When a (001) slab of NbO(PO4) (#85) is calculated with r2SCAN+rVV10, the surface energy is 0.59 J/m².

We ran r2SCAN+rVV10 on NaZrAsCl (#123) and found that its volume is 20.6 Å³ per atom.

Measurements on BaNiO2 (Cmcm) find a volume of 15.66 Å³/atom (diffraction). We ran DFT (r2SCAN) on BaNiO2 (Cmcm) and found that its volume is 15.7 Å³ per atom.

When ZnSe containing 10^17.33 Li atoms/cm³, grown at 1000 °C and anion richness 0.98 (0 = anion-poor, 1 = anion-rich) is calculated with HSE (33% exact exchange) defect energies in mass action, the log10 of the holes per cm³ is 17.22 and the log10 of the compensating charge per cm³ is 15.25.

When Ca3AsN (#204) is calculated with DFT (r2SCAN), the net magnetic moment is 0.00 μB per atom.

We ran our DFT code (PBE) on the Au/Pd(111) surface strained by −2% and found that its d-band centre is -3.48 eV, its lowest exchange energy with the second layer is 0.21 eV, its overpotential of oxygen reduction is 0.910 V and its dissolution potential is 1.60 V.

When Ba3ClF5 (P4/mmm) is calculated with DFT (r2SCAN), the density is 4.68 g/cm³ and the cohesive energy is 5.15 eV/atom.

We ran DFT (PBEsol) on In2PAs on AlGa3Sb4 at −0.4% strain, anion first and found that its size of the barrier's strain is 1.95 %.

We ran DFT (PBE) on CaNi4Al2 (P42/mnm) and found that its calculated band gap is 0.00 eV.

We ran DFT (r2SCAN) on AcAl11SiO17N2 (#186) and found that its binding energy of a hydrogen-like donor is 56.62 meV, its orbital radius of a hydrogen-like donor is 11.0 Å and its static permittivity that screens a point charge is 11.5.

We ran DFT (PBEsol) on EuF3 (#194) and found that its energy to lift an f electron into the empty bands, in the Hubbard-I limit is 9.6 eV.

When GaAs containing 10^19.55 Be atoms/cm³, grown at 900 °C and anion richness 0.7 (0 = anion-poor, 1 = anion-rich) is calculated with VASP (PBEsol with hybrid band edges), the log10 of the holes per cm³ is 19.55, the log10 of the compensating charge per cm³ is 17.4, the log10 of the solubility per cm³ is 20.47 and the supersaturation is -0.389 eV.

As measured, Na2MoO4 (Fd-3m) has a formation enthalpy of -1467.7 kJ/mol. We ran DFT (r2SCAN) on gamma-Na2MoO4 and found that its formation energy is -2.20 eV per atom.

We ran r2SCAN+rVV10 on BaZnBr4 (#88) and found that its formation energy is -1.77 eV per atom.

We ran DFT (r2SCAN) on Ru2BeSi (Fm-3m) and found that its volume is 11.5 Å³ per atom.

When Li6O2Te (#227) is calculated with DFT (r2SCAN), the density is 2.83 g/cm³, the energy above competing phases is 37 meV/atom and the cohesive energy is 3.62 eV/atom.